Simulation summary

r²SCAN run on Sn2TaHf3B6 (P3m1, trigonal) finished: volume = 12.9 Å³/atom
r2SCAN+rVV10 run on VCsS3 (Immm, orthorhombic) finished: net moment = 0.00 μB/atom
the study of doping limits (r2SCAN+rVV10, against HSE06's band edges) run on Ag3SbSe2S2 (C2, monoclinic) finished: n-type doping limit below the conduction-band bottom = 0.05 eV
r²SCAN run on SnBa2S4 (Pnma, orthorhombic) finished: density = 4.14 g/cm³, energy above competing phases = 33 meV/atom, cohesive energy = 4.39 eV/atom; vs expt.: SnBa2S4 (α, monoclinic, P21/c): density 4.09 g/cm³ (directly measured density)
r²SCAN run on rutile-type zirconia finished: density = 5.30 g/cm³, energy above competing phases = 62 meV/atom, cohesive energy = 7.47 eV/atom; vs expt.: ZrO2 (phase not stated): density 5.89 g/cm³, cohesive energy 7.7 eV per atom (heat of atomization, solid oxide)
r2SCAN+rVV10 run on orthorhombic magnesium silicon nitride, (110) face (remark: may be polar) finished: surface energy = 2.61 J/m2
r²SCAN run on Mn2Fe5AuN7 (R3m) finished: net moment = 0.00 μB/atom
r²SCAN run on Sn2Ni20GeB6 (Fm-3m, cubic), (110) face, without spin polarization finished: work function = 4.93 eV
r²SCAN run on manganese pyroarsenate (C2/c, monoclinic) finished: density = 4.45 g/cm³, energy above competing phases = 30 meV/atom, cohesive energy = 4.56 eV/atom
r²SCAN run on HfLaF7 (P21/c, monoclinic), (100) face finished: ionization energy = 10.36 eV
r²SCAN run on Pd6TaZr (P63/mmc, hexagonal), (0001) face finished: surface energy = 1.72 J/m2
HSE06 run on ordered In0.5Al0.5P (Cm, monoclinic) finished: calculated least direct gap = 2.36 eV; vs expt.: In0.5Al0.5P (zincblende random alloy, F-43m): smallest direct gap 2.6 eV (film, low-temperature optical absorption)
r²SCAN run on ZnLi2F4 (Fd-3m, cubic), (110) face finished: surface energy = 0.66 J/m2
r2SCAN+rVV10 run on CdNa3OF3 (P4/mmm, tetragonal) finished: net moment = 0.00 μB/atom
HSE06 run on TlZnScSe3 (R3m) finished: calculated band gap = 1.57 eV
r²SCAN run on In3TlAs2P2 (Cmm2, orthorhombic) finished: shear modulus = 30 GPa, Young's modulus = 76 GPa
r²SCAN run on Bi3AuNi (P63mc, hexagonal), (0001) face, slab: large finished: adsorption energy of H by r2SCAN = -0.08 eV, adsorption energy of CO by r2SCAN = -1.22 eV, adsorption energy of H less that of CO by r2SCAN = 1.14 eV
r²SCAN run on Tl2U2O7 (Imma) finished: energy of formation = -2.67 eV/atom
r²SCAN run on Al5Co4Mn (P4/m, tetragonal), (100) face finished: surface energy = 2.10 J/m2
r2SCAN+rVV10 run on CuScTe2 (P3m1) finished: shear modulus = 26 GPa, Young's modulus = 69 GPa
HSE06 fit to orders, Monte Carlo run on Cu2Mo3O12 (R-3c), transition: Curie finished: Curie temperature by the fit to orders in HSE06 = 30 K
r²SCAN run on Cu3O (I-4m2, tetragonal) finished: shear modulus = 19 GPa, Young's modulus = 53 GPa
r²SCAN run on Zr15Hf4LuLiO39 (P1, triclinic) finished: bulk modulus = 189 GPa
r2SCAN+rVV10 run on CaMgCo2Si2 (P4/nmm) finished: bulk modulus = 61 GPa